Computed values

Q: What does GGA-PBEsol give for Heusler Ga2IrLi(110) surface (6.4 Å film)?
A: The workfunction is 4.36 eV.

Q: What does DFT-LDA give for the (100) surface of LiMnPO4 in I-4 (12.1 Å film) (remark: doubtful: it includes the strain energy of another functional's geometry)?
A: The surface energy per unit area is 0.82 J/m².

Task: estimate the GGA-PBE result for PbNa(110) surface in P4/mmm, no. 123 (11.9 Å film).
Answer: computed bandgap energy 0.00 eV

Task: estimate the GGA-PBE result for the neutral phosphorus vacancy (VP) in CoNb4P in P4/mcc, no. 124 (24-atom cell).
Answer: DOS within ~0.4 eV of EF 1.020 states/eV per atom

Task: estimate the GGA-PBEsol result for TaCrO4(100) surface in Pmn2_1, no. 31 (9.1 Å film).
Answer: max. atomic spin moment ms 2.274 μ_B

Q: What does DFT-LDA give for antimony at the niobium position (SbNb) in MoNbS4 in Pmma, no. 51 (1 in 4)?
A: The DOS within ~0.4 eV of EF is 0.389 states/eV per atom.

Task: estimate the GGA-PBEsol result for NiIrGeSi(010) surface in Pmc2_1, no. 26 (17.8 Å film).
Answer: surface energy per unit area 2.73 J/m²

Task: estimate the PET-OMAD-S+D3(BJ) (machine-learned potential) result for Ca3NSb in Pm-3m, no. 221.
Answer: mean atomic volume 21.2 Å³/atom
Experiment gives it a volume of 22.87 Å³/atom (diffraction).

Q: What does PET-OMat-S+D3(BJ) (machine-learned potential) give for an atomically thin sheet of SnZrS4 in P2/m, no. 10 (1 layer)?
A: The ΔEf is -0.96 eV atom⁻¹.

Task: estimate the DFT-LDA result for phosphorus at the sulfur position (PS) (site 4 of 4) in Al2Zn3S6 in R3, no. 146 (16.7% P).
Answer: computed largest spacing between adjacent energy levels near the Fermi level 2.502 eV and computed E_gap (HOMO-LUMO) 0.000 eV

Task: estimate the DFT-LDA result for ordered Hf0.5Zr0.5O2(100) surface in Pmmn, no. 59 (5.3 Å film).
Answer: electron affinity 2.42 eV

Q: What does GGA-PBE give for neutral oxygen at an interstitial site (O_i) in ZnGeN2 in R-3m, no. 166 (28-atom cell, from the pure elements)?
A: The E_f is 0.05 eV.

Task: estimate the r²SCAN result for BiCoTi in F-43m, no. 216.
Answer: mean atomic volume 17.9 Å³/atom

Task: estimate the revTPSS result for HgPdCs2ICl5 in I4mm, no. 107 (remark: doubtful: it includes the strain energy of another functional's geometry).
Answer: ΔEf -1.13 eV atom⁻¹

Q: What does r²SCAN give for an atomically thin sheet of InBi2SbTe6 (remark: doubtful)?
A: The ionization energy is 5.28 eV.

Q: What does r²SCAN give for cesium at the barium position (CsBa) in BaTe2 in I4/mcm, no. 140 (25% Cs)?
A: The length of lattice vector a is 7.149 Å, the unit-cell edge length c is 9.666 Å, the ⟨d⟩ from the doped site to its 8 NNs is 3.822 Å and the ΔV_atom/V_atom is 4.182 %.

Task: estimate the PBE+D3(BJ) result for a sheet of β-GaSe in P63/mmc (4 layers).
Answer: electron affinity 4.06 eV
As measured, GaSe (phase not stated) has an electron affinity of 3.35 eV.

Task: estimate the r²SCAN result for Cr2CaO4 in Fd-3m, no. 227 (remark: doubtful: it includes the strain energy of another functional's geometry).
Answer: ΔEf -2.65 eV atom⁻¹
Measurements on Cr2CaO4 (phase not stated) find a formation enthalpy of -1830 kJ/mol (298 K).

Q: What does r²SCAN give for gallium at the aluminum position (GaAl) (site 1 of 2) in Al2Ru4NbTi in P4/mmm, no. 123 (1 in 8)?
A: The substitution energy E_sub is 0.60 eV.

Task: estimate the r²SCAN result for AlScLuN3(010) surface in Imm2, no. 44 (4.5 Å film).
Answer: ionization energy 3.45 eV

Task: estimate the PBE0@PBE result for Cs2Se3 in Cmc2_1, no. 36.
Answer: computed bandgap energy 2.28 eV

Q: What does DFT-LDA give for the neutral oxygen vacancy (VO) in cristobalite-type BPO4 (30-atom cell, from the pure elements) (remark: doubtful: it includes the strain energy of another functional's geometry)?
A: The E_f is 4.96 eV.

Q: What does r²SCAN give for ordered Ge0.25Si0.75(11-20) surface in R3m, no. 160 (7.8 Å film, hydrogen-capped)?
A: The computed bandgap energy is 1.43 eV.

Task: estimate the r2SCAN+D4 result for AlInS3 in Cm, no. 8.
Answer: computed bandgap energy 1.47 eV

Task: estimate the r²SCAN result for carbon at the nitrogen position (CN) (site 5 of 6) in ordered Sc0.5In0.5N in Pmm2, no. 25 (8.33% C).
Answer: length of lattice vector a 3.251 Å, b 4.642 Å, unit-cell edge length c 9.709 Å, ⟨d⟩ from the doped site to its 6 NNs 2.322 Å and ΔV_atom/V_atom 0.978 %

Q: What does r²SCAN give for the neutral copper vacancy (VCu) in chalcopyrite GaCuS2 (32-atom cell)?
A: The computed largest spacing between adjacent energy levels near the Fermi level is 1.562 eV and the computed E_gap (HOMO-LUMO) is 0.000 eV.
When undoped GaCuS2 (chalcopyrite, I-42d) is measured, the band gap is 2.43 eV.

Q: What does GGA-PBE give for ordered ReSi0.5Ge0.5(100) surface in P2_1, no. 4 (14.6 Å film)?
A: The mean nearest-neighbor separation is 2.472 Å, the slab thickness between the outermost nuclei is 13.64 Å and the minimum nearest-neighbour distance is 2.413 Å.

Q: What does PBE+D3(BJ) give for a neutral Al vacancy (site 2 of 3) in Au4Al5Ga3 in P-43m (24-atom cell)?
A: The DOS within ~0.4 eV of EF is 0.344 states/eV per atom.

Q: What does r²SCAN give for K5SnAs3 in P21/c?
A: The length of lattice vector a is 9.254 Å, the b is 8.313 Å and the unit-cell edge length c is 17.83 Å.
Experiment gives K5SnAs3 (P21/c) a = 9.219 Å (single crystal, 293 K, single-crystal X-ray diffraction, on the paper's own axes).

Task: estimate the r²SCAN result for the (010) surface of La3LuO6 in Cm (3.8 Å film).
Answer: electron affinity 1.13 eV

Task: estimate the r2SCAN+D3(BJ)-ATM result for indium at the tin position (InSn) in SnF4 in I4/mmm, no. 139 (1 in 5).
Answer: computed largest spacing between adjacent energy levels near the Fermi level 4.260 eV and computed E_gap (HOMO-LUMO) 0.000 eV

Task: estimate the PET-OMAD-S+D3(BJ) (machine-learned potential) result for an atomically thin sheet of ordered GaTe0.5Se0.5 in P-3m1, no. 164 (1 layer).
Answer: cleaving energy 0.49 J/m²